Gd2MoO6 (C2/c): calculated and measured properties

Band gap. Experiment gives 3.28 eV (powder, absorption edge from reflection spectrum). Calculations give 2.43 eV with r²SCAN+U+rVV10, 2.35 eV with r²SCAN+rVV10, 2.42 eV with r2SCAN, 3.46 eV with HSE06, 2.49 eV with r²SCAN+U and 3.30 eV with r²SCANh.